Simulation summary

With PBEsol, we obtain for Fe6PtAu (P4/mmm) an a-axis lattice constant of 3.698 Å, a c-axis lattice parameter of 7.377 Å, a ρ of 11.97 g/cm³ and an average nearest-neighbour interatomic distance of 2.599 Å.

With r2SCAN, we obtain for PbIn2O4 (Ama2) an a-axis lattice constant of 8.833 Å, a b-axis length of 10.24 Å, a c-axis lattice parameter of 5.729 Å, a ρ of 6.417 g/cm³, an average nearest-neighbour interatomic distance of 2.080 Å and a minimum distance from In to its nearest neighbors of 2.042 Å.

Calculations on MgHg3Ge2Se8 (C2) with PBE yield an a-axis lattice constant of 8.228 Å, a b-axis length of 11.54 Å, a c-axis lattice parameter of 8.232 Å, a ρ of 5.960 g/cm³, an average nearest-neighbour interatomic distance of 2.492 Å and a conventional unit-cell parameter β of 90.00 °.

With PBE, we obtain for YCoSi (Pnma) an a-axis lattice constant of 6.868 Å, a b-axis length of 4.170 Å and a c-axis lattice parameter of 6.983 Å.

With PBE, we obtain for LiNbO2 (P63/mmc) (+0.5% biaxial strain in the (0001) plane) an a-axis lattice constant of 2.934 Å, a c-axis lattice parameter of 10.50 Å, a ρ of 5.593 g/cm³, an average nearest-neighbour interatomic distance of 2.140 Å, a minimum distance from O to its nearest neighbors of 2.136 Å and a maximum distance from O to its first-shell neighbors of 2.150 Å. As measured, unstrained LiNbO2 (hexagonal, P63/mmc) has a = 2.906, c = 10.447 Å (X-ray powder diffraction).

With PBEsol, we obtain for BaSrTi2O6 (R3m) an a-axis lattice constant of 5.573 Å, a c-axis lattice parameter of 13.68 Å, a ρ of 5.642 g/cm³, an average nearest-neighbour interatomic distance of 2.065 Å, a minimum distance from Sr to its nearest neighbors of 2.702 Å and a maximum distance from Sr to its first-shell neighbors of 2.880 Å.

With PBE, we obtain for ordered GeS0.5Te0.5 (Pm) ((001) in-plane biaxial strain of -0.8%) an a-axis lattice constant of 4.315 Å, a b-axis length of 3.974 Å, a c-axis lattice parameter of 5.987 Å, a ρ of 4.953 g/cm³, an average nearest-neighbour interatomic distance of 2.564 Å and a minimum distance from Ge to its nearest neighbors of 2.441 Å.

With PBE, we obtain for WGa2B2 (Imm2) an a-axis lattice constant of 3.239 Å, a b-axis length of 7.111 Å, a c-axis lattice parameter of 5.583 Å, a ρ of 8.910 g/cm³, an average nearest-neighbour interatomic distance of 2.048 Å and a minimum distance from B to its nearest neighbors of 1.707 Å.

With PBEsol, we obtain for ordered BaSe0.5S0.5 (P4/mmm) ((001) in-plane biaxial strain of +1.2%) an a-axis lattice constant of 4.623 Å, a c-axis lattice parameter of 6.439 Å, a ρ of 4.653 g/cm³, an average nearest-neighbour interatomic distance of 3.220 Å, a minimum distance from S to its nearest neighbors of 3.220 Å and a maximum distance from S to its first-shell neighbors of 3.269 Å.

Calculations on AgInFe2Te4 (I-42m) (-1.5% biaxial strain in the (001) plane) with PBEsol yield an a-axis lattice constant of 6.048 Å, a c-axis lattice parameter of 12.49 Å, a ρ of 6.142 g/cm³, an average nearest-neighbour interatomic distance of 2.592 Å, a minimum distance from Fe to its nearest neighbors of 2.530 Å and a maximum distance from Fe to its first-shell neighbors of 2.530 Å.

With PBE, we obtain for AuIn (P4/mmm) (uniaxially strained by +3% along [001]) an a-axis lattice constant of 3.746 Å, a c-axis lattice parameter of 3.068 Å, a ρ of 12.02 g/cm³, an average nearest-neighbour interatomic distance of 3.061 Å, a minimum distance from In to its nearest neighbors of 3.061 Å and a maximum distance from In to its first-shell neighbors of 3.068 Å.

With PBEsol, we obtain for Ti3Cr2N5 (C2/m) (+0.8% biaxial strain in the (010) plane) an a-axis lattice constant of 9.314 Å, a b-axis length of 4.153 Å, a c-axis lattice parameter of 6.586 Å, a ρ of 5.820 g/cm³, an average nearest-neighbour interatomic distance of 2.061 Å and a minimum distance from Ti to its nearest neighbors of 2.052 Å.

With PBE, we obtain for FeNiO2 (P4/mmm) ((001) in-plane biaxial strain of -0.75%) an a-axis lattice constant of 3.027 Å, a c-axis lattice parameter of 4.255 Å, a ρ of 6.242 g/cm³, an average nearest-neighbour interatomic distance of 2.128 Å, a minimum distance from Fe to its nearest neighbors of 2.128 Å and a maximum distance from Fe to its first-shell neighbors of 2.140 Å.

Calculations on tetragonal Ta5Si3 ((001) in-plane biaxial strain of -0.5%) with LDA yield an a-axis lattice constant of 6.445 Å, a c-axis lattice parameter of 11.80 Å, a ρ of 13.40 g/cm³, an average nearest-neighbour interatomic distance of 2.534 Å, a minimum distance from Si to its nearest neighbors of 2.375 Å and a maximum distance from Si to its first-shell neighbors of 2.951 Å. Experimentally, unstrained Ta5Si3 (I4/mcm) has a = 6.516, c = 11.873 Å (experimental value quoted from Jiang and Junru 1988) and a density of 13.06 g/cm³ (given as specific gravity).

With PBE, we obtain for PtNiSi (F-43m) an a-axis lattice constant of 5.614 Å, a ρ of 10.58 g/cm³ and an average nearest-neighbour interatomic distance of 2.431 Å.

Calculations on alpha-NaH2N (uniaxially strained by +4.5% along [001]) with PBEsol yield an a-axis lattice constant of 7.807 Å, a b-axis length of 8.870 Å, a c-axis lattice parameter of 10.59 Å, a ρ of 1.413 g/cm³, an average nearest-neighbour interatomic distance of 1.382 Å and a minimum distance from N to its nearest neighbors of 1.035 Å. In the lab, NaH2N (Fddd) shows a = 8.949, b = 10.456, c = 8.061 Å (on the paper's own axes). In the lab, unstrained NaH2N (Fddd) shows a density of 1.39 g/cm³ (298 K).